## orthorhombic Ag5Pd4 (space group Immm, No. 71)
HSE06 results
atomic volume: 16.4 A^3/atom

## monoclinic ScO2 (space group C2/m, No. 12)
MACE-MPA-0 (machine-learned potential) results
atomic volume: 10.9 A^3/atom

## Ta3Pd2 (space group I4/mmm), +3% biaxial strain in the (100) plane
PET-OMAD-S (machine-learned potential) results
atomic volume: 16.7 A^3/atom

## Mg3BN3 (space group P4/mmm), +1.5% uniaxial strain along [001]
HSE06 results
atomic volume: 10.7 A^3/atom
experimental value: unstrained Mg3BN3 (P63/mmc): volume 12.46 Å³/atom (diffraction)

## rhombohedral CuPtBa2 (space group R3m, No. 160), biaxially strained by -0.75% in the (0001) plane
HSE06 results
atomic volume: 37.4 A^3/atom

## tetragonal Tl3Co2Mn (space group P4/mmm, No. 123)
r²SCAN results
remark: doubtful
atomic volume: 18.2 A^3/atom

## trigonal Sn6Ge5Si (space group P3m1, No. 156), biaxially strained by -0.8% in the (0001) plane
r²SCAN results
atomic volume: 28.3 A^3/atom

## SrCaMg2Zn2Ge4 (space group C222), +1% uniaxial strain along [001]
PBEsol results
atomic volume: 20.9 A^3/atom

## P4SeO7 (space group P-1), at 2 GPa
r2SCAN+D3(BJ) results
atomic volume: 13.9 A^3/atom

## hexagonal K4Na2SbBi (space group P-6m2, No. 187), uniaxial strain ∥ [1-100]: -3.6%
PBEsol results
atomic volume: 36.8 A^3/atom

## hexagonal Rh3Fe (space group P63/mmc, No. 194)
r²SCAN results
remark: not the ground state
atomic volume: 13.5 A^3/atom

## cubic FePd (space group Pm-3m, No. 221)
PBEsol results
remark: not the ground state
atomic volume: 13.6 A^3/atom

## cubic IrMoTaSc (space group F-43m, No. 216)
HSE06 results
atomic volume: 16.4 A^3/atom

## monoclinic FeZr2Si2 (space group C2/m, No. 12), uniaxial strain ∥ [001]: -0.5%
HSE06 results
atomic volume: 15.8 A^3/atom

## Cs2CuSnTeSe3 (space group Cm)
r²SCAN results
atomic volume: 34.2 A^3/atom

## orthorhombic HgBa2As2 (space group Cmc21, No. 36), biaxially strained by -1.6% in the (001) plane
PBEsol results
atomic volume: 30.9 A^3/atom

## HfCo3Si4 (space group Pm)
PBEsol results
atomic volume: 13.2 A^3/atom

## rhombohedral WScMg2O6 (space group R3, No. 146), R3 ordering, 75% unlike pairs
r²SCAN results
atomic volume: 10.9 A^3/atom

## monoclinic ordered MgGe0.5Sn1.5O3 (space group Cm, No. 8)
HSE06 results
atomic volume: 17.4 A^3/atom

## V4Co4Zn3Cu (space group I4mm)
r²SCAN results
atomic volume: 12.0 A^3/atom

## CdAl2O4 (space group P21/m)
PET-MAD-S 1.6 (machine-learned potential) results
atomic volume: 10.3 A^3/atom

## cubic In4Cu4La3 (space group I-43m, No. 217)
PET-OMat-S (machine-learned potential) results
atomic volume: 23.4 A^3/atom

## scheelite-type BaWO4 (space group I41/a)
PBEsol results
atomic volume: 16.4 A^3/atom

## HfGe3O8 (space group P-1), P-1 order with 46% unlike pairs
PET-MAD-S 1.6+D3(BJ) (machine-learned potential) results
atomic volume: 9.8 A^3/atom